Simulation summary

hexagonal KLiO2 (potassium lithium oxide) in P6_3/mmc by r²SCAN -> net spin moment 0.00 μB/atom
Ba2PdAg in Amm2 by r²SCAN -> net spin moment 0.00 μB/atom
LaNb2N4 in C2/m by r²SCAN -> net spin moment 0.00 μB/atom
trigonal Sc5Ga7O18 (scandium gallium oxide) in P31m by r²SCAN -> net spin moment 0.00 μB/atom
GdRuC in P-6m2 by r²SCAN -> net spin moment 2.50 μB/atom
half-Heusler MgCuBi by r²SCAN -> net spin moment 0.00 μB/atom
tetragonal intermetallic UMg2Rh2 in I4/mmm by r²SCAN -> net spin moment 0.42 μB/atom
cubic Ag2BeBr4 (silver beryllium bromide) in Fd-3m by r2SCAN+rVV10 -> net spin moment 0.00 μB/atom
orthorhombic intermetallic Ca2Rh2Al in Immm by r²SCAN -> net spin moment 0.00 μB/atom
Ba2LaTaO6 in P21/c by r²SCAN -> net spin moment 0.00 μB/atom
tetragonal TbRu2P2 (terbium ruthenium phosphide) in I4/mmm by GGA-PBE (remark: 4f moments left out) -> net spin moment 0.00 μB/atom
Ba2Se2S in Cc by r2SCAN+rVV10 -> net spin moment 0.00 μB/atom
KSi2(NH)(NH2)N2 in P21 by r2SCAN+rVV10 -> net spin moment 0.00 μB/atom
cubic intermetallic Li2PtGa in F-43m by r2SCAN+rVV10 -> net spin moment 0.00 μB/atom
antiperovskite Mn3GaC in Pm-3m by GGA-PBEsol -> net spin moment 0.77 μB/atom; vs experiment: saturation moment per atom 0.6622 μB (powder, in a saturating field, 4.2 K, high-field magnetisation)
CsCl-type rhodium aluminide by GGA-PBE -> net spin moment 0.00 μB/atom
tetragonal TiTa4C5 (titanium tantalum carbide) in I4/m by r²SCAN -> net spin moment 0.00 μB/atom
monoclinic Np2Ni3As4 (neptunium nickel arsenide) in Pm by r²SCAN -> net spin moment 0.02 μB/atom
hexagonal ThZnAsN in P6_3mc by HSE06+D3 -> net spin moment 0.00 μB/atom
triclinic Al2H3F3 in P1 by r²SCAN -> net spin moment 0.00 μB/atom
K2InO in P-3m1 by optB86b-vdW -> net spin moment 0.00 μB/atom
rhombohedral Rb2Sn2O3 (rubidium tin oxide) in R-3m by r²SCAN -> net spin moment 0.00 μB/atom
orthorhombic YTeI in Pmmn by rev-vdW-DF2 -> net spin moment 0.00 μB/atom
triclinic TaS2Cl2 in P-1 by r2SCAN+rVV10 -> net spin moment 0.00 μB/atom
tetragonal GeNCl in P4/nmm by r2SCAN+D4 -> net spin moment 0.00 μB/atom
orthorhombic BaSrCu4Se4 (barium strontium copper selenide) in Pmn2_1 by r2SCAN+rVV10 -> net spin moment 0.00 μB/atom
CsCl-type ruthenium monosilicide by r2SCAN+rVV10 -> net spin moment 0.00 μB/atom
ZrPd2P2 in P-3m1 by r²SCAN -> net spin moment 0.00 μB/atom
NbIO6 in R-3 by r2SCAN+D4 -> net spin moment 0.00 μB/atom
CsCl-type MgPd in Pm-3m by GGA-PBE -> net spin moment 0.00 μB/atom
tetragonal LaAlN2 (lanthanum aluminum nitride) in I-42d by r2SCAN+rVV10 -> net spin moment 0.00 μB/atom
AcBeGe in P63/mmc by r2SCAN+rVV10 -> net spin moment 0.20 μB/atom